First-principles data

compound; space group; case; theory; remark; ω_max(Γ) [cm-1]; experimental value
orthorhombic ZrPtSi; Pnma, #62; -; GGA-PBE; without LO-TO splitting; 368; -
monoclinic Al4P3As; Cm, #8; -; r2SCAN+D3(BJ); without LO-TO splitting; 442; -
orthorhombic Sc6InN7; Immm, #71; -; PET-MAD-S 1.6 (machine-learned potential); without LO-TO splitting; 655; -
trigonal In2GaSb3; P3m1, #156; -; RPBE; without LO-TO splitting; 194; -
tetragonal SnCdS2; P4/mmm, #123; -; r2SCAN meta-GGA; without LO-TO splitting; 191; -
MgZnO2; P3m1; +1.5% biaxial strain in the (0001) plane; GGA-PBEsol; without LO-TO splitting; 522; -
rhombohedral K4ZnP2; R-3m, #166; fixed K4CdP2 cell; PET-OMat-S (machine-learned potential); without LO-TO splitting; 378; unstrained K4ZnP2 (R-3m): highest zone-centre phonon = 415 cm⁻¹ (powder, far-infrared absorption)
AuBr; P42/ncm; -2.4% biaxial strain in the (001) plane; PBE+D3(BJ); without LO-TO splitting; 239; -
rhombohedral ZrNbC2; R-3m, #166; -; r2SCAN meta-GGA; without LO-TO splitting; 682; -
tetragonal Pt2LiIn; P4/mmm, #123; -; MACE-MPA-0 (machine-learned potential); without LO-TO splitting; 338; -
trigonal Al2PAs; P3m1, #156; -; r2SCAN meta-GGA; without LO-TO splitting; 468; -
trigonal HgZnSSe; P3m1, #156; biaxial ε_∥ = -0.8%, (0001) plane; Stillinger-Weber (force field); without LO-TO splitting; 428; -